{"formula": "TaWS3Se", "sg": "P3m1", "xc": "r2SCAN+rVV10", "density [g/cm^3]": 7.720, "average nearest-neighbor distance [Å]": 2.461, "a-axis lattice constant [Å]": 3.323, "lattice constant c [Å]": 12.14, "average of the 6 shortest interatomic distances from the W site [Å]": 2.487}
{"formula": "Al2Co2Si", "sg": "P-3m1", "case": "-1% axial strain in the [0001] direction", "xc": "DFT-LDA", "density of states within about 0.2 eV of the Fermi energy [states/eV per atom]": 0.589, "E_strained − E_unstrained [meV per atom]": 1.176, "uniaxial normal stress (compression negative) [GPa]": -2.961}
{"formula": "YOs2P2", "sg": "I4/mmm", "xc": "r2SCAN+rVV10", "density of states within about 0.2 eV of the Fermi energy [states/eV per atom]": 0.292}
{"formula": "Mo5Ta", "sg": "Cmmm", "case": "under 5 GPa", "xc": "r2SCAN+D3(BJ)-ATM", "V/N [Å3/atom]": 15.6}
{"formula": "CuPt2Ta", "sg": "I4/mmm", "xc": "DFT (PBEsol)", "ρ(300 K) [micro-ohm cm]": 25.3}
{"formula": "Ta2GeC", "sg": "P6_3/mmc", "xc": "hybrid DFT (HSE06)", "c33 [GPa]": 334.4, "c44 [GPa]": 199.9, "Hill-averaged Poisson ratio": 0.275, "speed of sound (longitudinal, polycrystalline) [km/s]": 5.429, "polycrystalline shear wave velocity [km/s]": 3.023, "θD from the mean sound velocity [K]": 415.1}
{"formula": "AlCuRh2", "sg": "Fm-3m", "xc": "hybrid DFT (HSE06)", "V/N [Å3/atom]": 12.9}
{"formula": "AuCrLu2C", "sg": "P4/mmm", "case": "under 4 GPa", "xc": "r2SCAN+SOC", "remark": "doubtful: differences from other cells or methods may come from unequal k-meshes, smearings or other settings", "largest on-site spin moment [μB]": 2.883}
{"formula": "Ni2MoTi3", "sg": "P4/mmm", "xc": "DFT (PBEsol)", "c33 [GPa]": 261.8, "c44 [GPa]": 42.37, "Drude plasma energy ħω_p averaged over directions [eV]": 4.338, "ωp (basal plane) [eV]": 4.613, "free-carrier plasma energy in the c direction [eV]": 3.727, "(ρλ)_avg over directions [10⁻¹⁶ Ω m²]": 8.351}
{"formula": "IrAl5", "sg": "I4/mcm", "xc": "DFT (PBEsol)", "ρ(300 K) [micro-ohm cm]": 42.1}
{"formula": "ordered Ga0.375Al0.625P", "sg": "P3m1", "xc": "hybrid DFT (HSE06)", "computed Eg [eV]": 2.32}
{"formula": "AuPtScMg", "sg": "F-43m", "xc": "PET-OMAD-S (machine-learned potential)", "remark": "without LO-TO splitting", "highest-frequency Γ mode without LO–TO splitting [1/cm]": 271}
{"formula": "calcium sulfate", "sg": "Cmcm", "experiment": "shear modulus 33.6 GPa (anhydrite, isotropic polycrystalline average), Young's modulus 87 GPa (anhydrite), Poisson's ratio 0.273 (295 K, Voigt-Reuss-Hill average of measured elastic constants), longitudinal speed of sound 5.64 km/s (anhydrite, isotropic polycrystal average), transverse speed of sound 3.37 km/s (anhydrite)", "xc": "DFT (PBEsol)", "arithmetic mean of the Voigt and Reuss shear moduli [GPa]": 26.50, "Young's modulus E in the Hill approximation [GPa]": 66.86, "Hill-averaged Poisson ratio": 0.262, "speed of sound (longitudinal, polycrystalline) [km/s]": 5.486, "polycrystalline shear wave velocity [km/s]": 3.117}
{"formula": "chalcopyrite CdGeAs2", "sg": "I-42d", "xc": "HISS", "V/N [Å3/atom]": 24.8}
{"formula": "SnPbSc2O6", "sg": "R3", "case": "+2% equibiaxial strain in (0001)", "xc": "DD-r2SCANH", "computed Eg [eV]": 4.09}
{"formula": "strontium peroxide", "sg": "Cmcm", "case": "-2% axial strain in the [100] direction", "xc": "GAM", "lowest ω_opt(Γ) (< 0 if imaginary) [1/cm]": 73.93, "mean electronic dielectric constant ε∞": 2.783, "long-wavelength refractive index n∞ averaged over polarisation directions": 1.668}
{"formula": "Al2Ag3La", "sg": "Cmmm", "xc": "SOGGA", "heat of formation [eV per atom]": -0.36}
{"formula": "Sr4SbTe2Cl", "sg": "I4/mmm", "xc": "DFT-LDA", "V/N [Å3/atom]": 33.4}
{"formula": "BaAuSn", "sg": "P63/mmc", "xc": "OFR2", "computed Eg [eV]": 0.00}
{"formula": "ordered TlAuSe1.5S0.5", "sg": "Amm2", "xc": "PET-OMat-S (machine-learned potential)", "remark": "without LO-TO splitting", "highest-frequency Γ mode without LO–TO splitting [1/cm]": 298}
{"formula": "Ga2AgV", "sg": "P4/mmm", "xc": "rMS-RPBEl", "density of states within about 0.2 eV of the Fermi energy [states/eV per atom]": 0.441}
{"formula": "3C-aluminum nitride", "experiment": "AlN (P63mc): thermal conductivity 285 W/(m K) (295 K)", "xc": "DFT (PBEsol)", "directionally averaged lattice thermal conductivity κL at 300 K [W/m·K]": 278.6, "average lattice thermal conductivity of the isotopically pure crystal at 300 K [W/m·K]": 279.1}
{"formula": "ordered Zr0.5Ti0.5As", "sg": "P-3m1", "xc": "DFT (PBEsol)", "lowest ω_opt(Γ) (< 0 if imaginary) [1/cm]": 72.64}
{"formula": "TlBaO6I", "sg": "P312", "xc": "DFT (r2SCAN)", "lowest ω_opt(Γ) (< 0 if imaginary) [1/cm]": 60.68}
{"formula": "SiMoO5", "sg": "C2/c", "xc": "r2SCAN+D3(BJ)", "mean electronic dielectric constant ε∞": 5.359, "long-wavelength refractive index n∞ averaged over polarisation directions": 2.315}
{"formula": "CdZn2BeSeTe3", "sg": "Pm", "xc": "DFT (r2SCAN)", "average bond length from Zn to its 4 closest atoms [Å]": 2.601, "average bond length from Cd to its 4 closest atoms [Å]": 2.733}
{"formula": "MgTe", "sg": "F-43m", "experiment": "a = 6.42 Å (zincblende); MgTe (hexagonal, P63mc): density 3.86 g/cm³", "xc": "DFT (r2SCAN)", "a-axis lattice constant [Å]": 6.460, "density [g/cm^3]": 3.742, "average nearest-neighbor distance [Å]": 2.797, "average bond length from Te to its 4 closest atoms [Å]": 2.797}
{"formula": "NiSrF6", "sg": "R-3m", "case": "under 4 GPa", "experiment": "NiSrF6 (R-3m) at ambient pressure: volume 12.02 Å³/atom (diffraction)", "xc": "PET-OMAD-S (machine-learned potential)", "V/N [Å3/atom]": 11.4}
{"formula": "ZnHg2Se2Te", "sg": "I-4m2", "xc": "revPBE0", "computed Eg [eV]": 0.91}
{"formula": "YLiSTe", "sg": "P3m1", "xc": "mBEEF", "heat of formation [eV per atom]": -1.80}
{"formula": "tetragonal YOF", "sg": "P4/nmm", "case": "+1.5% shear strain between [110] and [001]", "experiment": "unstrained YOF (R-3m): band gap 7.2 eV (powder)", "xc": "HLE16", "computed Eg [eV]": 6.14}
{"formula": "TiCsFrCl6", "sg": "F-43m", "xc": "EV93", "mean electronic dielectric constant ε∞": 2.955, "long-wavelength refractive index n∞ averaged over polarisation directions": 1.719, "double refraction (ne − no)": 0.000}